PET-OMat-S (machine-learned potential) predicts that monoclinic ordered HgS0.25Se0.5Te0.25 (space group Pm, monoclinic) has a ΔE_f of -0.15 eV/atom.

PBEsol gives rhombohedral ordered GaAl0.5In0.5O3 (space group R3, rhombohedral) (at 2 gigapascals) an a-axis length of 5.055 Å, a lattice parameter c of 13.53 Å, a mass per unit volume of 6.276 g/cm³, an average nearest-neighbor distance ⟨d_NN⟩ of 1.926 Å, a shortest bond length from In to its first coordination sphere of 2.075 Å and a maximum distance from In to its first-shell neighbors of 2.277 Å.

PBEsol gives tetragonal Na3PS4 (space group I-42m, tetragonal) (remark: doubtful: it includes the strain energy of another functional's geometry) a ΔE_f of -0.83 eV/atom.

PBEsol predicts that LuSF (space group R-3m) has a V/N of 18.0 Å³ per atom. Experiment gives it a volume of 18.72 Å³/atom (diffraction).